BaSnV2O8 (P-3m1) by DFT-r2SCAN => elastic constant C33 89.34 GPa, elastic constant C44 26.57 GPa, Poisson's ratio (Hill average) 0.312, longitudinal speed of sound in a polycrystal 5.169 km/s, transverse speed of sound in a polycrystal 2.702 km/s, elastic Debye temperature 354.2 K
CuZrP2 (P4/nmm) by DFT (LDA) => elastic constant C33 242.0 GPa, elastic constant C44 66.74 GPa, Poisson's ratio (Hill average) 0.297, longitudinal speed of sound in a polycrystal 6.409 km/s, transverse speed of sound in a polycrystal 3.445 km/s, elastic Debye temperature 471.7 K
YFe2C2 (I4/mmm) by DFT-PBEsol => elastic constant C33 243.8 GPa, elastic constant C44 76.42 GPa, Poisson's ratio (Hill average) 0.257, longitudinal speed of sound in a polycrystal 6.801 km/s, transverse speed of sound in a polycrystal 3.891 km/s, elastic Debye temperature 579.4 K
Ti3S5Te (P31m) by r2SCAN+D3(BJ) => elastic constant C33 36.86 GPa, elastic constant C44 12.52 GPa, Poisson's ratio (Hill average) 0.208
MgTaPd6 (P4/mmm) by DFT-r2SCAN => elastic constant C33 224.7 GPa, elastic constant C44 102.5 GPa, Poisson's ratio (Hill average) 0.310, longitudinal speed of sound in a polycrystal 4.874 km/s, transverse speed of sound in a polycrystal 2.557 km/s, elastic Debye temperature 343.8 K
RhIn2 (I4/mcm) by BLYP => elastic constant C33 98.85 GPa, elastic constant C44 24.68 GPa, Poisson's ratio (Hill average) 0.281, longitudinal speed of sound in a polycrystal 3.218 km/s, transverse speed of sound in a polycrystal 1.776 km/s, elastic Debye temperature 208.9 K
Hf3Pd5 (P4/mmm) by BEEF-vdW => elastic constant C33 238.6 GPa, elastic constant C44 52.88 GPa, Poisson's ratio (Hill average) 0.347, longitudinal speed of sound in a polycrystal 4.191 km/s, transverse speed of sound in a polycrystal 2.031 km/s, elastic Debye temperature 260.8 K
PdRu (P-3m1) by DFT-r2SCAN => elastic constant C33 390.1 GPa, elastic constant C44 50.56 GPa, Poisson's ratio (Hill average) 0.347, longitudinal speed of sound in a polycrystal 5.399 km/s, transverse speed of sound in a polycrystal 2.613 km/s, elastic Debye temperature 361.1 K
RbMgBiCl6 (P312) by DFT-PBEsol => elastic constant C33 13.95 GPa, elastic constant C44 6.67 GPa, median energy of the optical transitions 7.884 eV, Poisson's ratio (Hill average) 0.325, longitudinal speed of sound in a polycrystal 2.762 km/s, transverse speed of sound in a polycrystal 1.405 km/s
magnesium indium selenide (I-4) by DFT-HSE06 => elastic constant C33 44.26 GPa, elastic constant C44 22.90 GPa, Poisson's ratio (Hill average) 0.268, longitudinal speed of sound in a polycrystal 3.251 km/s, transverse speed of sound in a polycrystal 1.829 km/s, elastic Debye temperature 197.3 K
Mg2La2Sb2P (I4/mmm) by DFT-PBEsol => elastic constant C33 120.1 GPa, elastic constant C44 23.60 GPa, Poisson's ratio (Hill average) 0.243, longitudinal speed of sound in a polycrystal 4.459 km/s, transverse speed of sound in a polycrystal 2.599 km/s, elastic Debye temperature 285.8 K
TaNb2W4Mo (R-3m) by DFT-r2SCAN => elastic constant C33 399.1 GPa, elastic constant C44 122.4 GPa, Poisson's ratio (Hill average) 0.324, longitudinal speed of sound in a polycrystal 5.147 km/s, transverse speed of sound in a polycrystal 2.627 km/s, elastic Debye temperature 344.1 K
UPtSb (P63/mmc) by DFT-PBEsol => elastic constant C33 246.6 GPa, elastic constant C44 62.49 GPa, largest spin moment on one atom 1.853 μB, Poisson's ratio (Hill average) 0.393
LiSc4Co2 (R-3m) by DFT-HSE06 (remark: doubtful: it relaxed to a cell whose proportions differ from the given one's by over 8%) => elastic constant C33 136.2 GPa, elastic constant C44 33.12 GPa, Poisson's ratio (Hill average) 0.361, longitudinal speed of sound in a polycrystal 5.317 km/s, transverse speed of sound in a polycrystal 2.476 km/s, elastic Debye temperature 318.2 K
zirconium orthogermanate (I-4m2) by DFT-PBEsol => elastic constant C33 257.9 GPa, elastic constant C44 39.73 GPa, Poisson's ratio (Hill average) 0.361, longitudinal speed of sound in a polycrystal 7.069 km/s, transverse speed of sound in a polycrystal 3.296 km/s, elastic Debye temperature 477.0 K
ReNi4 (I4/m) by DFT-PBEsol => elastic constant C33 381.8 GPa, elastic constant C44 181.5 GPa, Poisson's ratio (Hill average) 0.298, longitudinal speed of sound in a polycrystal 5.955 km/s, transverse speed of sound in a polycrystal 3.195 km/s, elastic Debye temperature 476.5 K
Zr3Se2 (I4/mmm) by GFN1-xTB (tight binding) (remark: doubtful: it relaxed to a cell whose proportions differ from the given one's by over 8%) => elastic constant C33 42.61 GPa, elastic constant C44 18.53 GPa, Poisson's ratio (Hill average) 0.318, longitudinal speed of sound in a polycrystal 3.336 km/s, transverse speed of sound in a polycrystal 1.725 km/s, elastic Debye temperature 198.5 K
ZrNbSi2Sb2 (P4mm) by DFT-PBEsol => elastic constant C33 241.5 GPa, elastic constant C44 113.8 GPa, Poisson's ratio (Hill average) 0.201, longitudinal speed of sound in a polycrystal 6.072 km/s, transverse speed of sound in a polycrystal 3.715 km/s, elastic Debye temperature 459.2 K
Sr3In2O5Te (P4/mmm) by DFT-HSE06 => elastic constant C33 101.1 GPa, elastic constant C44 31.34 GPa, Poisson's ratio (Hill average) 0.313, longitudinal speed of sound in a polycrystal 4.793 km/s, transverse speed of sound in a polycrystal 2.501 km/s, elastic Debye temperature 316.9 K
Cs2MnCl4 (I4/mmm) by DFT-r2SCAN (remark: not the ground state) => elastic constant C33 38.39 GPa, elastic constant C44 4.10 GPa, largest spin moment on one atom 4.588 μB, Poisson's ratio (Hill average) 0.323, longitudinal speed of sound in a polycrystal 3.068 km/s, transverse speed of sound in a polycrystal 1.570 km/s; vs experiment: ordered moment 4.9 μB (α (low-temperature, K2NiF4 type), for Mn, 4.2 K, neutron diffraction)
ilmenite magnesium metastannate by DFT-PBEsol => elastic constant C33 228.9 GPa, elastic constant C44 72.22 GPa, Poisson's ratio (Hill average) 0.280, longitudinal speed of sound in a polycrystal 6.782 km/s, transverse speed of sound in a polycrystal 3.751 km/s, elastic Debye temperature 553.8 K
Hf2ScN (P63/mmc) by DFT-PBEsol => elastic constant C33 240.2 GPa, elastic constant C44 57.61 GPa, Poisson's ratio (Hill average) 0.249, longitudinal speed of sound in a polycrystal 4.771 km/s, transverse speed of sound in a polycrystal 2.759 km/s, elastic Debye temperature 353.1 K
TiIr2Al5 (I4/mmm) by DFT-HSE06 => elastic constant C33 226.0 GPa, elastic constant C44 98.82 GPa, Poisson's ratio (Hill average) 0.233, longitudinal speed of sound in a polycrystal 5.985 km/s, transverse speed of sound in a polycrystal 3.533 km/s, elastic Debye temperature 474.1 K
TlInF6 (R-3), in the BiInF6 lattice by DFT (LDA) => elastic constant C33 80.19 GPa, elastic constant C44 31.99 GPa, Poisson's ratio (Hill average) 0.323, longitudinal speed of sound in a polycrystal 3.385 km/s, transverse speed of sound in a polycrystal 1.732 km/s, elastic Debye temperature 238.3 K
cadmium(II) sulfide (R3m) by DFT-r2SCAN => elastic constant C33 93.50 GPa, elastic constant C44 14.74 GPa, Poisson's ratio (Hill average) 0.372, longitudinal speed of sound in a polycrystal 4.193 km/s, transverse speed of sound in a polycrystal 1.895 km/s, elastic Debye temperature 216.4 K; vs experiment: CdS (P63mc): Poisson's ratio 0.364 (isotropic average of measured elastic constants), Debye temperature 215 K (from elastic constants, low-temperature limit, T = 0); CdS (hexagonal, class 6mm, P63mc): transverse speed of sound 1800 m/s (piezoelectrically stiffened shear mode v4D); CdS (hexagonal, point group 6mm, P63mc): longitudinal speed of sound 4500 m/s, or 4.5 km/s (single crystal, extensional mode)
HfZrSbP (P-6m2) by DFT-HSE06 => elastic constant C33 219.4 GPa, elastic constant C44 122.2 GPa, Poisson's ratio (Hill average) 0.252, longitudinal speed of sound in a polycrystal 5.204 km/s, transverse speed of sound in a polycrystal 2.995 km/s, elastic Debye temperature 360.8 K
Sr2Ti2O5 (P4/mmm) by DFT-PBEsol => elastic constant C33 170.7 GPa, elastic constant C44 67.95 GPa, Poisson's ratio (Hill average) 0.262, longitudinal speed of sound in a polycrystal 7.024 km/s, transverse speed of sound in a polycrystal 3.990 km/s, elastic Debye temperature 565.0 K
RbAgC2 (P4/mmm) by DFT-r2SCAN => elastic constant C33 267.7 GPa, elastic constant C44 1.68 GPa, Poisson's ratio (Hill average) 0.298
Mg6SnSSe6 (R3m) by DFT-PBEsol => elastic constant C33 118.5 GPa, elastic constant C44 44.67 GPa, Poisson's ratio (Hill average) 0.243, longitudinal speed of sound in a polycrystal 5.179 km/s, transverse speed of sound in a polycrystal 3.017 km/s, elastic Debye temperature 362.6 K
MgSn3S4 (R-3m) by DFT-PBEsol => elastic constant C33 96.36 GPa, elastic constant C44 46.71 GPa, Poisson's ratio (Hill average) 0.292, longitudinal speed of sound in a polycrystal 4.731 km/s, transverse speed of sound in a polycrystal 2.564 km/s, elastic Debye temperature 302.5 K
NbTaInC (P-3m1) by DFT-PBEsol => elastic constant C33 300.3 GPa, elastic constant C44 118.4 GPa, Poisson's ratio (Hill average) 0.247, longitudinal speed of sound in a polycrystal 5.502 km/s, transverse speed of sound in a polycrystal 3.188 km/s, elastic Debye temperature 423.6 K
In2ScPd3 (P4/mmm) by DFT-PBEsol => elastic constant C33 170.7 GPa, elastic constant C44 56.21 GPa, Poisson's ratio (Hill average) 0.357, longitudinal speed of sound in a polycrystal 4.444 km/s, transverse speed of sound in a polycrystal 2.097 km/s, elastic Debye temperature 271.9 K